{"formula": "hexagonal Al4SiC4", "xc": "DFT-r2SCAN", "remark": "without LO-TO splitting", "top optical phonon [cm-1]": 914}
{"formula": "tetragonal Pt5Au", "sg": "P4/mmm, tetragonal", "case": "(001) biaxial strain, ε = -1.2%", "xc": "DFT-PBEsol", "remark": "without LO-TO splitting", "top optical phonon [cm-1]": 188}
{"formula": "orthorhombic Fr2CuAgTiSe4", "sg": "C222, orthorhombic", "xc": "DFT-r2SCAN", "remark": "without LO-TO splitting", "top optical phonon [cm-1]": 333}
{"formula": "NaLiGa2Te4", "sg": "I-4", "xc": "DFT-PBEsol", "remark": "without LO-TO splitting", "top optical phonon [cm-1]": 259}
{"formula": "rhombohedral Cd2Zn2S3Te", "sg": "R3m, rhombohedral", "case": "(0001) biaxial strain, ε = -1%", "xc": "Stillinger-Weber (force field)", "remark": "without LO-TO splitting", "top optical phonon [cm-1]": 441}
{"formula": "orthorhombic YMoN3", "sg": "Pmc21, orthorhombic", "xc": "DFT-HSE06", "remark": "without LO-TO splitting", "top optical phonon [cm-1]": 966}
{"formula": "antiperovskite Ca3SnO", "sg": "Pm-3m, cubic", "xc": "DFT-PBEsol", "remark": "without LO-TO splitting", "top optical phonon [cm-1]": 297}
{"formula": "tetragonal EuAgSeF", "sg": "P4/nmm, tetragonal", "case": "uniaxial [110] strain of +3%", "xc": "DFT-HSE06", "remark": "without LO-TO splitting", "top optical phonon [cm-1]": 273}
{"formula": "orthorhombic Cs2La2ZnCdTe6", "sg": "Amm2, orthorhombic", "xc": "DFT-r2SCAN", "remark": "without LO-TO splitting", "top optical phonon [cm-1]": 184}
{"formula": "rhombohedral InGa6P5As2", "sg": "R3m, rhombohedral", "case": "uniaxial [11-20] strain of -2.25%", "xc": "DFT-PBEsol", "remark": "without LO-TO splitting", "top optical phonon [cm-1]": 377}
{"formula": "trigonal CsLaSe2O8", "sg": "P-3m1, trigonal", "xc": "BEEF-vdW", "remark": "without LO-TO splitting", "top optical phonon [cm-1]": 901}
{"formula": "tetragonal MgZr2Ti", "sg": "P4/mmm, tetragonal", "xc": "DFT-PBEsol", "remark": "without LO-TO splitting", "top optical phonon [cm-1]": 252}
{"formula": "rhombohedral InGa3PAs3", "sg": "R3m, rhombohedral", "xc": "DFT-r2SCAN", "remark": "without LO-TO splitting", "top optical phonon [cm-1]": 335}
{"formula": "hexagonal RbBeSb", "sg": "P-6m2, hexagonal", "xc": "AM05", "remark": "without LO-TO splitting", "top optical phonon [cm-1]": 490}
{"formula": "trigonal Mg3In2", "sg": "P-3m1, trigonal", "xc": "PET-MAD-S 1.6 (machine-learned potential)", "remark": "without LO-TO splitting", "top optical phonon [cm-1]": 216}
{"formula": "anatase TiO2", "sg": "I41/amd", "case": "+1.6% uniaxial strain along [001]", "xc": "DFT-r2SCAN", "remark": "without LO-TO splitting", "top optical phonon [cm-1]": 638, "observed": "unstrained TiO2 (anatase, I41/amd): highest zone-centre phonon 639 cm⁻¹ (powder, Raman)"}
{"formula": "rhombohedral RbYSeTe", "sg": "R3m, rhombohedral", "xc": "DFT-r2SCAN", "remark": "without LO-TO splitting", "top optical phonon [cm-1]": 194}
{"formula": "orthorhombic PbSnSeS", "sg": "Pmm2, orthorhombic", "case": "(100) biaxial strain, ε = +3%", "xc": "SevenNet-l3i5 (machine-learned potential)", "remark": "without LO-TO splitting", "top optical phonon [cm-1]": 206}
{"formula": "monoclinic Ca4Cd2SbAsBi2", "sg": "Cm, monoclinic", "case": "lattice parameters set to Ca4Zn2SbAsBi2 values", "xc": "DFT-r2SCAN", "remark": "without LO-TO splitting", "top optical phonon [cm-1]": 248}
{"formula": "YSF", "sg": "Pnma", "xc": "DFT-r2SCAN", "remark": "without LO-TO splitting", "top optical phonon [cm-1]": 467}
{"formula": "Mg2GeO4", "sg": "Fd-3m", "case": "at 9 GPa", "xc": "rigid-ion Morse (force field)", "remark": "without LO-TO splitting", "top optical phonon [cm-1]": 929, "observed": "Mg2GeO4 (Fd-3m) at ambient pressure: highest zone-centre phonon 777 cm⁻¹ (powder, Raman)"}
{"formula": "Ga8P7As", "sg": "F-43m", "xc": "DFT-r2SCAN", "remark": "without LO-TO splitting", "top optical phonon [cm-1]": 369}
{"formula": "tetragonal CsCaP", "sg": "P4/nmm, tetragonal", "xc": "DFT-r2SCAN", "remark": "without LO-TO splitting", "top optical phonon [cm-1]": 244}
{"formula": "AuNO2F6", "sg": "P2/m", "case": "at 2 GPa", "xc": "HSE06+D3(BJ)", "remark": "without LO-TO splitting", "top optical phonon [cm-1]": 2526}